Calculations on Na2InGaSe4 (space group Amm2) with LMBJ (remark: doubtful) yield a hole effective mass (harmonic mean over directions) of 1.605 mₑ.
With PET-MAD-S 1.6 (machine-learned potential), we obtain for Mg2GeO4 (space group I-42d) a mean atomic volume of 12.1 A^3/atom. In the lab, Mg2GeO4 (Fd-3m) shows a volume of 10.01 Å³/atom (diffraction).
Calculations on Fe8Pt6CoPd (space group P-1) (under 15 GPa) with r2SCAN yield a mean atomic volume of 12.8 A^3/atom.
With r2SCAN, we obtain for BaLaO6I (space group P312) a conduction-band effective mass of 0.61 mₑ.
With HSE06, we obtain for Sc5MnPd4 (space group P4/mmm) (spins alternating (001) planes) (remark: doubtful) a maximum site-projected spin moment of 3.909 Bohr magnetons.
With r2SCAN+D3(BJ), we obtain for Ca2MnO3Br (space group P4/nmm) (remark: not the ground state) a mean atomic volume of 15.2 A^3/atom.
With rMS-RPBEl, we obtain for Cs2Sr2PAs (space group P4mm) (under biaxial strain of -2.25% in the (001) plane) a computed minimum direct band gap of 1.708 eV.
With SevenNet-0+D3(BJ) (machine-learned potential), we obtain for Zn2AlNSe2 (space group Cmc21) a softest optical mode frequency at q = 0 (negative if unstable) of 64.69 cm^-1.
With r2SCAN, we obtain for CsK2AsO4 (space group I-42m) (+0.5% uniaxial strain along [110]) a mean atomic volume of 20.2 A^3/atom.
Calculations on Y5Ge3 (space group P63/mcm) (at 1.5 GPa) with PBEsol yield a near-Fermi-level density of states (DOS, window half-width ≈ 0.4 eV) of 0.638 states/eV per atom.
With PBEsol+DMFT, we obtain for Ir2PtMn (space group Pmmm) a long-time d-shell moment in the paramagnet (maximum over sites) of 2.297 Bohr magnetons and a largest instantaneous d-electron local moment of 2.889 Bohr magnetons.
With PBEsol, we obtain for M'-LuTaO4 (space group P2/c) (under biaxial strain of -1.5% in the (010) plane) a mean atomic volume of 11.6 A^3/atom. In the lab, unstrained LuTaO4 (P2/c) shows a volume of 11.92 Å³/atom (diffraction).
Calculations on FePt (space group Pm-3m) with SCAN (remark: not the ground state) yield a mean atomic volume of 13.7 A^3/atom. In experiments on FePt (P4/mmm), the volume is 13.80 Å³/atom (diffraction).
With EAM (force field), we obtain for Mg3WPt12 (space group P4/mmm) a softest optical mode frequency at q = 0 (negative if unstable) of 32.52 cm^-1.
Calculations on NaKIn2O2 (space group Cm) with MS-PBEl (remark: doubtful: the gap is so narrow that the bands may be inverted) yield a hole effective mass (harmonic mean over directions) of 0.786 mₑ.
With OFR2, we obtain for Co3Si (space group Cmcm) (remark: doubtful: it includes the strain energy of another functional's geometry) a total energy with respect to the P63/mmc structure of -82.99 meV atom⁻¹.
With PET-OMAD-S (machine-learned potential), we obtain for Zr3Ga2 (space group P4/mbm) a ΔEf of -0.59 eV/atom.
With GFN1-xTB (tight binding), we obtain for PbGeSi4N8 (space group I-4) a bulk modulus K of 161 GPa.
Calculations on RuCo7 (space group Pmmm) with r2SCAN yield a computed VBM–CBM gap of 0.00 eV.
With PBEsol, we obtain for Li3AgY4Se8 (space group P-3m1) a C13 of 20.85 GPa, a C33 of 90.11 GPa, a C44 of 19.13 GPa, a ν_VRH of 0.270, a polycrystalline P-wave velocity of 4.068 km s⁻¹ and a polycrystalline shear wave velocity of 2.285 km s⁻¹.
With MS-B86bl, we obtain for Ba2Ag3Se2Te2 (space group I4/mmm) (remark: doubtful: it includes the strain energy of another functional's geometry) a ΔEf of -0.76 eV/atom.
With PBEsol, we obtain for rocksalt MgS (space group Fm-3m) a mean atomic volume of 17.4 A^3/atom. When MgS (Fm-3m) is measured, the volume is 17.61 Å³/atom (diffraction).
Calculations on ScTi2Cr3 (space group P4/mmm) with r2SCAN (remark: not the ground state) yield a magnetic moment of 1.09 μB per atom.
Calculations on HfZrTaS6 (space group P3m1) (under 1 GPa) with HSE06+D3(BJ) yield a computed VBM–CBM gap of 0.00 eV.